Ba2FeWO6 double perovskite (Fm-3m): calculated and measured properties

Volume
- calculated, DFT-PBEsol: 13.09 Å³/atom
- calculated, AM05: 13.1 Å³/atom
- calculated, r²SCAN+U: 13.6 Å³/atom
- calculated, DFT-r2SCAN: 13.25 Å³/atom
- calculated, DFT-HSE06: 13.49 Å³/atom
- calculated, PET-OMat-S (machine-learned potential): 14.21 Å³/atom
- calculated, CHGNet 0.3.0 (machine-learned potential): 14.23 Å³/atom
- calculated, MACE-MPA-0 (machine-learned potential): 14.44 Å³/atom
- experiment: 13.46 Å³/atom (diffraction)

Lattice constant a
- calculated, DFT-PBEsol: 8.059 Å
- calculated, DFT-r2SCAN: 8.094 Å
- experiment: 8.135 Å (diffraction)